Task: estimate the PBEsol, from the optical spectrum result for C6 Pd1 Si1 Sr2 (P-6m2) (wavelength: 800, thickness: 10).
Answer: plasma energy of the free electrons 3.82 eV

Q: What does r2SCAN meta-GGA give for SrCaAs2 (P-62m)?
A: The electronic permittivity is 7.70.

Task: estimate the HSE06+D3 result for YAsBr6 (R3).
Answer: formation energy -1.25 eV per atom

Task: estimate the GGA-PBEsol result for F1 O3 P1 Sn1 (Cc).
Answer: volume 17.7 Å³ per atom
In experiments on F1 O3 P1 Sn1 (P21/c), the volume is 14.88 Å³/atom (diffraction).